Computed values

At the GGA-PBEsol level, cadmium indium tin nitride (CdIn2SnN4) in I-42m (remark: without LO-TO splitting) shows a highest optical phonon frequency at Γ of 617 cm-1.
At the TM level, Cs4BiSb3N4 in Cm (remark: doubtful: it includes the strain energy of another functional's geometry) shows a ΔH_mix relative to CsBiN (C2/m) and CsSbN (C2/m) of -0.652 meV/atom.
At the PET-OMAD-S (machine-learned potential) level, intermetallic TiRuAl5 in P4/mmm shows a V/N of 16 Å^3/atom.
At the GGA-PBEsol level, Ga4As3Sb in R3m shows a ΔHf of -0.2 eV per atom.
At the GGA-PBEsol level, beryllium mercury selenide (BeHg4Se5) in I-4 (-1% biaxial strain parallel to (001)) shows an energy relative to the unstrained structure of 0.847 meV/atom and a ⟨σ∥⟩ (tension positive) of -0.529 GPa.
According to HSE, intermetallic SrCo2In2 in I4/mmm (remark: doubtful: the cell is unstable against strain in DFT) has a Voigt–Reuss–Hill shear modulus of 27.85 GPa, a Hill Young's modulus EH of 73.20 GPa, a C11 of 154.1 GPa, a C12 of 17.64 GPa, a C13 of 38.68 GPa and a C33 of 98.23 GPa.
In the lab, Cs2KMoF6 (Fm-3m) shows a = 9.21 Å (powder, X-ray diffraction) and a density of 4.32 g/cm³ (elpasolite, powder). According to HSE, cesium potassium molybdenum fluoride (Cs2KMoF6) in Fm-3m has a length of lattice vector a of 9.281 Å, a mass density of 4.278 g/cm³ and a mean nearest-neighbour (NN) spacing of 2.355 Å.
At the r2SCAN+SOC level, YZn2Ga in Amm2 shows an electronic density of states near the Fermi level (within about 0.2 eV) of 0.313 states/eV per atom.